stannite-type InMn2CuSe4 [I-42m, tetragonal], uniaxial strain ε = -0.5% along [110] by HSE06 => a 5.852 Å, lattice parameter c 11.81 Å, mass per unit volume 4.960 g/cm^3, average nearest-neighbour interatomic distance 2.502 Å, shortest In nearest-neighbour distance 2.600 Å, longest In bond length in the first coordination shell 2.602 Å [observed: unstrained InMn2CuSe4 (I-42m): a = 5.811, c = 11.574 Å (powder X-ray diffraction)]
N3Cl [Cmc2_1, orthorhombic], at p = 2 GPa by HSE06+D3 => a 5.484 Å, unit-cell edge length b 11.38 Å, lattice parameter c 4.016 Å, mass per unit volume 2.053 g/cm^3, average nearest-neighbour interatomic distance 1.303 Å, shortest Cl nearest-neighbour distance 1.716 Å
SnHgCu2S2Se2 [Fmm2, orthorhombic] by r²SCAN => a 8.092 Å, unit-cell edge length b 8.103 Å, lattice parameter c 11.21 Å, mass per unit volume 6.038 g/cm^3, average nearest-neighbour interatomic distance 2.391 Å
ordered W0.25Mo0.75 [P2/m, monoclinic], uniaxial strain ε = +0.75% along [001] by r²SCAN => a 2.734 Å, unit-cell edge length b 4.453 Å, lattice parameter c 5.277 Å, mass per unit volume 12.38 g/cm^3, average nearest-neighbour interatomic distance 2.733 Å, shortest Mo nearest-neighbour distance 2.733 Å
ordered In0.8Al0.2P0.6Sb0.4 [Imm2, orthorhombic] by HSE06 => a 4.282 Å, unit-cell edge length b 4.309 Å, lattice parameter c 30.34 Å, mass per unit volume 4.882 g/cm^3, average nearest-neighbour interatomic distance 2.600 Å, shortest P nearest-neighbour distance 2.462 Å
Mo2WS5Te [P3m1, trigonal] by rev-vdW-DF2 => a 3.228 Å, lattice parameter c 18.86 Å, mass per unit volume 6.473 g/cm^3, average nearest-neighbour interatomic distance 2.452 Å
ordered Ga0.5Al0.5P [P3m1, trigonal], under biaxial strain of +1% in the (0001) plane by GGA-PBEsol => a 3.884 Å, lattice parameter c 6.305 Å, mass per unit volume 3.198 g/cm^3, average nearest-neighbour interatomic distance 2.371 Å, shortest Ga nearest-neighbour distance 2.368 Å, longest Ga bond length in the first coordination shell 2.376 Å
V3C [Cmcm, orthorhombic] by r²SCAN => a 2.983 Å, unit-cell edge length b 8.485 Å, lattice parameter c 6.806 Å, mass per unit volume 6.356 g/cm^3, average nearest-neighbour interatomic distance 2.186 Å, min. NN distance for V 2.138 Å
AgMnSc2C [P4/mmm, tetragonal] by r²SCAN => a 4.579 Å, lattice parameter c 3.901 Å, mass per unit volume 5.375 g/cm^3, average nearest-neighbour interatomic distance 2.297 Å, shortest Mn nearest-neighbour distance 1.950 Å, longest Mn bond length in the first coordination shell 1.950 Å
AlY3La4O12 [P-1, triclinic], under biaxial strain of -2.4% in the (100) plane by r²SCAN => a 5.863 Å, unit-cell edge length b 5.784 Å, lattice parameter c 8.185 Å, mass per unit volume 6.229 g/cm^3, average nearest-neighbour interatomic distance 2.136 Å, shortest Al nearest-neighbour distance 1.971 Å
Ag2CaS2 [P-3m1, trigonal], at p = 20 GPa by HSE06 => a 3.955 Å, lattice parameter c 6.300 Å, mass per unit volume 6.224 g/cm^3, average nearest-neighbour interatomic distance 2.515 Å, shortest Ca nearest-neighbour distance 2.669 Å, longest Ca bond length in the first coordination shell 2.669 Å
Ba4O3 [R-3m, rhombohedral], at p = 1 GPa by r²SCAN => a 3.919 Å, lattice parameter c 40.40 Å, mass per unit volume 5.538 g/cm^3, average nearest-neighbour interatomic distance 2.672 Å, shortest Ba nearest-neighbour distance 2.623 Å, longest Ba bond length in the first coordination shell 2.866 Å
Cu5Ni3 [P4mm, tetragonal] by r²SCAN => a 3.526 Å, lattice parameter c 7.095 Å, mass per unit volume 9.294 g/cm^3, average nearest-neighbour interatomic distance 2.477 Å, shortest Ni nearest-neighbour distance 2.458 Å, longest Ni bond length in the first coordination shell 2.519 Å
AuInGeSe2S2 [C2], +1.6% uniaxial strain along [100] by HSE06 => a 8.024 Å, unit-cell edge length b 10.79 Å, lattice parameter c 5.635 Å, mass per unit volume 5.751 g/cm^3, average nearest-neighbour interatomic distance 2.358 Å, shortest Ge nearest-neighbour distance 2.239 Å
chalcopyrite AlAgTe2, at p = 4.5 GPa by HSE06 => a 6.220 Å, lattice parameter c 11.74 Å, mass per unit volume 5.705 g/cm^3, average nearest-neighbour interatomic distance 2.608 Å, shortest Al nearest-neighbour distance 2.571 Å, longest Al bond length in the first coordination shell 2.571 Å [observed: AlAgTe2 (chalcopyrite, I-42d) at ambient pressure: a = 6.309, c = 11.85 Å (298 K)]
Al2CoSi2 [C2/m, monoclinic] by r²SCAN => a 8.419 Å, unit-cell edge length b 3.670 Å, lattice parameter c 9.058 Å, mass per unit volume 4.036 g/cm^3, average nearest-neighbour interatomic distance 2.345 Å, conventional unit-cell parameter β 96.26 deg
CoNiCu4Al4 [Cm], at 3 GPa by r²SCAN => a 11.50 Å, unit-cell edge length b 3.985 Å, lattice parameter c 6.610 Å, mass per unit volume 6.283 g/cm^3, average nearest-neighbour interatomic distance 2.385 Å, shortest Al nearest-neighbour distance 2.279 Å
Pd5Pt [P-62m] by r²SCAN => a 4.745 Å, lattice parameter c 4.627 Å, mass per unit volume 13.38 g/cm^3, average nearest-neighbour interatomic distance 2.729 Å
beta-GaCuO2, uniaxial strain ε = -1.6% along [001] by r²SCAN => a 5.369 Å, unit-cell edge length b 6.562 Å, lattice parameter c 5.355 Å, mass per unit volume 5.819 g/cm^3, average nearest-neighbour interatomic distance 1.879 Å, shortest O nearest-neighbour distance 1.849 Å [observed: GaCuO2 (Pna21): a = 5.46, b = 6.61, c = 5.274 Å (293 K, diffraction, on the paper's own axes); unstrained GaCuO2 (R-3m): density = 6.034 g/cm³ (X-ray)]
ordered Cd0.6Hg0.4S0.6Te0.4 [I-4m2, tetragonal], uniaxial strain ε = -1.2% along [001] by HSE06 => a 4.396 Å, lattice parameter c 30.28 Å, mass per unit volume 6.185 g/cm^3, average nearest-neighbour interatomic distance 2.631 Å, shortest Te nearest-neighbour distance 2.794 Å, longest Te bond length in the first coordination shell 2.799 Å
ordered In0.5Al0.25Ga0.25S [C2, monoclinic], C2-ordered, unlike-pair fraction 100% by r²SCAN => a 9.923 Å, unit-cell edge length b 8.266 Å, lattice parameter c 5.919 Å, mass per unit volume 3.817 g/cm^3, average nearest-neighbour interatomic distance 2.437 Å
ordered Sr0.5Ca0.5PdO3 [Amm2, orthorhombic], uniaxial strain ε = -1.6% along [010] by r²SCAN => a 7.515 Å, unit-cell edge length b 3.089 Å, lattice parameter c 10.08 Å, mass per unit volume 6.195 g/cm^3, average nearest-neighbour interatomic distance 2.089 Å, shortest Pd nearest-neighbour distance 1.996 Å
InMgF5 [C2/c, monoclinic] by r²SCAN => a 8.654 Å, unit-cell edge length b 6.370 Å, lattice parameter c 7.268 Å, mass per unit volume 4.261 g/cm^3, average nearest-neighbour interatomic distance 1.971 Å, conventional unit-cell parameter β 114.4 deg
Cu3PSe4 [Pmn21] by r²SCAN => a 7.677 Å, unit-cell edge length b 6.667 Å, lattice parameter c 6.377 Å, mass per unit volume 5.470 g/cm^3, average nearest-neighbour interatomic distance 2.316 Å [observed: a = 7.697, b = 6.661, c = 6.381 Å (diffraction, on the paper's own axes)]